First-principles data

ordered Cd0.2Zn0.8S (P3m1)
functional: GW (G0W0@r²SCAN)
computed direct band gap: 2.84 eV
Z(VBM): 0.78
quasiparticle renormalization factor Z at the CBM: 0.81
computed band gap with SOC: 2.82 eV
computed direct gap E_g,dir with spin-orbit coupling included: 2.82 eV
experimental value: Cd0.2Zn0.8S (alloy, F-43m): band gap = 3.25 eV (film, 190 nm, optical absorption)

Ba2MgAu3Sb4 (P-4m2)
functional: r²SCAN+rVV10
minimum gold–antimony bond distance d_min: 2.72 angstrom
minimum magnesium–antimony bond distance d_min: 2.88 angstrom
minimum barium–gold bond distance d_min: 3.67 angstrom